compound  symmetry  system  experiment  theory  V/N [A^3/atom]
Sn2Bi2S5  Cm, no. 8  -  -  LDA  25.4
Ga2At3  I4_1/amd, no. 141  -1.5% (110) biaxial strain  -  r2SCAN  37.3
CsLiZnS2  I-4m2, no. 119  -  -  PBEsol+U  22.1
ScSnTe  P4/nmm, no. 129  -  -  PBEsol  24.2
Ca4Mg2SbAsBi2  Cm, no. 8  -  -  PBEsol  28.2
YGa3N4  I-42m, no. 121  -  -  LDA  12.6
CaLu2Au3  P4/mmm, no. 123  -  -  r2SCAN  22.2
chalcopyrite CuAlS2  I-42d, no. 122  -  volume = 18.38 Å³/atom (diffraction)  r2SCAN  18.4
ZrRu2Si2  I4/mmm  -  -  PET-OMat-S (machine-learned potential)  15.7
LaMgNi2Ga2  P-3m1, no. 164  at p = 9 GPa  -  BLYP  17.4
Cs3TlF4  R3m  -2% biaxial strain in the (0001) plane  -  r2SCAN  25.9
Hf2RhNi  P4/mmm  -  -  vdW-DF-cx  16.3
LuKO2  R-3m, no. 166  -  -  N12  17.6
Ti2NbTa3N6  R3, no. 146  -  -  PET-OMat-S (machine-learned potential)  10.7
Cs2Cu2Cl2IBr  Amm2, no. 38  uniaxially strained by +3% along [001]  -  PET-MAD-S 1.6 (machine-learned potential)  32.1
LiFeCl6  P-1, no. 2  -  -  PBEsol  20.0